Computed values

Task: estimate the DFT (LDA) result for Cd2Zn3S3Se2 [R3m] (-1.6% biaxial strain in the (0001) plane).
Answer: atomic volume 21.5 Å³ per atom

Q: What does GFN1-xTB (tight binding) give for 3R-MoSSe [R3m] ([11-20] axis strained uniaxially by +2%) (remark: doubtful)?
A: The conduction-band effective mass is 0.89 m0.

Q: What does DFT (LDA) give for MoTiSe₃Te [P2₁/m] (+1% [100] uniaxial strain, lateral dimensions fixed)?
A: The theoretical E_gap is 0.00 eV.

Q: What does PET-OMat-S (machine-learned potential) give for delta-molybdenum mononitride [P6₃mc]?
A: The atomic volume is 10.1 Å³ per atom.
When MoN (P63mc) is measured, the volume is 10.01 Å³/atom (diffraction).

Task: estimate the DFT-r2SCAN result for GaPO₄ (gallium phosphate) [Pnma] (using the InPO₄ cell parameters).
Answer: conduction-band effective mass 0.41 m0

Task: estimate the MACE-MPA-0 (machine-learned potential) result for YAl₃O₆ [R3] ([0001] axis strained uniaxially by -1.2%).
Answer: min. optical phonon freq. at Γ (imag. as negative) 156.9 cm^-1

Q: What does GFN1-xTB (tight binding) give for 2H-tungsten disulfide [P6₃/mmc] (remark: doubtful: it relaxed to a cell whose proportions differ from the given one's by over 8%)?
A: The G_VRH is 36.80 GPa, the Young's modulus (Voigt–Reuss–Hill average) is 92.50 GPa, the elastic stiffness c11 is 204.9 GPa, the elastic stiffness c12 is 40.10 GPa and the elastic stiffness c13 is 15.31 GPa.
Experiment gives WS2 (P63/mmc) a Young's modulus of 302.4 GPa (monolayer).

Q: What does HSEsol give for CdIn₂O₄ (cadmium indate) [Fd-3m] (using the ZnIn₂O₄ cell parameters)?
A: The theoretical minimum direct band gap is 2.728 eV.

Task: estimate the DFT-PBEsol result for MgCdZnS₃ [P3m1] (remark: doubtful).
Answer: hole effective mass m_h* harmonically averaged over directions 0.633 m0

Task: estimate the DFT-PBEsol result for Cu₄In₃GaO₈ [P2/m] (external pressure of 12 GPa).
Answer: unit cell dimension a 5.405 angstrom, lattice parameter b 3.103 angstrom, unit-cell parameter c 11.46 angstrom, ρ_calc 6.882 g/cm^3, mean nearest-neighbour (NN) spacing 1.869 angstrom and shortest center-to-vertex distance in the Ga coordination polyhedron 1.951 angstrom

Task: estimate the DFT-PBE result for Pb3ZrHf2O9 [Cmm2].
Answer: atomic volume 14.7 Å³ per atom

Task: estimate the DFT-PBEsol result for IrRhAl₂ [P4/mmm].
Answer: elastic stiffness c13 177.8 GPa, elastic stiffness c33 342.1 GPa, elastic stiffness c44 129.6 GPa, Poisson's ratio (Hill) 0.305, speed of sound (longitudinal, polycrystalline) 5.810 km/s and transverse wave speed c_T in a polycrystalline solid 3.079 km/s

Q: What does MACE-MPA-0 (machine-learned potential) give for GaAl₃As₃Sb [Pmm2]?
A: The atomic volume is 24.9 Å³ per atom.

Q: What does PET-OMat-S (machine-learned potential) give for bcc iron?
A: The speed of sound (longitudinal, polycrystalline) is 5.326 km/s, the transverse wave speed c_T in a polycrystalline solid is 3.159 km/s and the Debye temperature from elastic constants is 463.0 K.
Measurements on it find a longitudinal speed of sound of 5.85 km/s (293 K, isotropic solid), a transverse speed of sound of 3225 m/s (polycrystal, soft iron) and a Debye temperature of 470 K (α (bcc), ferromagnetic).

Q: What does DFT-PBE give for BiAlPAs [Pmm2]?
A: The ΔH_f is -0.04 eV per atom.

Q: What does DFT-PBEsol give for AgAsSe₂ [R-3m] (remark: doubtful)?
A: The average DOS within approximately ±0.2 eV of the Fermi level is 0.143 states/eV per atom.

Q: What does DFT-r2SCAN give for Zr₂Fe [I4/mcm]?
A: The unit cell dimension a is 6.226 angstrom, the unit-cell parameter c is 5.748 angstrom, the ρ_calc is 7.104 g/cm^3, the mean nearest-neighbour (NN) spacing is 2.698 angstrom, the shortest center-to-vertex distance in the Zr coordination polyhedron is 2.698 angstrom and the longest Zr bond length in the first coordination shell is 2.698 angstrom.
In experiments on it, a = 6.385, c = 5.596 Å (Al2Cu type).

Q: What does PET-OMat-S (machine-learned potential) give for a sheet of NiO (+2% biaxial strain in its plane)?
A: The min. optical phonon freq. at Γ (imag. as negative) is 281.8 cm^-1.

Q: What does DFT-PBE give for Ba₄CaZr₅O₁₅ [Cmmm] ([001] axis strained uniaxially by +2%)?
A: The longest Ba bond length in the first coordination shell is 3.094 angstrom and the average transverse strain is -0.404 %.

Task: estimate the DFT-PBEsol result for Si4Ge2CSn [P3m1] (P3m1 order with 23% unlike pairs).
Answer: theoretical E_gap 0.00 eV

Task: estimate the DFT-PBE result for Sn₂GeSiO₈ [Cmm2].
Answer: hole effective mass m_h* harmonically averaged over directions 1.569 m0

Task: estimate the revPBE result for Ti₅CN₄ [R-3m].
Answer: average DOS within approximately ±0.2 eV of the Fermi level 0.400 states/eV per atom

Q: What does PBE+D3(BJ) give for Zn2Cd2Se3Te [P3m1]?
A: The conduction-band effective mass is 0.08 m0.

Q: What does HSE06@PBE give for HfZr₃S₈ [Pmm2]?
A: The theoretical minimum direct band gap is 2.035 eV.

Task: estimate the DFT-PBE result for TiVO₄ [Pmn2₁] (biaxially strained by +1.5% in the (001) plane, cell otherwise fixed).
Answer: average DOS within approximately ±0.4 eV of the Fermi level 0.344 states/eV per atom, DOS spin polarization near E_F 96.72 % and largest atomic spin magnetic moment 0.996 μB

Task: estimate the DFT-PBEsol result for Na₆PBi [R-3m] (+1.2% (0001) biaxial strain).
Answer: ε_⊥ (normal to the (0001) plane) -0.164 %

Q: What does DFT-PBE give for Pb₂ZrTiO₆ (PZT 50/50) [Pmm2]?
A: The theoretical E_gap is 2.35 eV.

Q: What does DFT-PBEsol give for GaAl₃Sb₄ [Pmm2] (external pressure of 8 GPa)?
A: The ρ_calc is 6.257 g/cm^3, the mean nearest-neighbour (NN) spacing is 2.719 angstrom, the shortest center-to-vertex distance in the Al coordination polyhedron is 2.718 angstrom, the longest Al bond length in the first coordination shell is 2.880 angstrom and the volumetric strain is -24.00 %.

Task: estimate the DFT-PBEsol result for Li2TaSbO6 [R3] (remark: without LO-TO splitting).
Answer: highest phonon wavenumber at q = 0 (without LO–TO splitting) 847 cm^-1

Q: What does PET-OMat-S (machine-learned potential) give for Sr2CuO4 [I4/mmm] (+3% uniaxial strain along [001], other dimensions held)?
A: The strain energy is 6.826 meV per atom and the axial stress under uniaxial loading (tensile positive) is 4.960 GPa.

Task: estimate the PBE+D3(BJ) result for NaCl-type sodium hydride (-1% (001) biaxial strain) (remark: doubtful).
Answer: min. optical phonon freq. at Γ (imag. as negative) 564.0 cm^-1

Task: estimate the DFT-PBE result for SnSi₆C₇ [R3m].
Answer: unit cell dimension a 3.165 angstrom, unit-cell parameter c 54.62 angstrom, ρ_calc 3.902 g/cm^3 and mean nearest-neighbour (NN) spacing 1.905 angstrom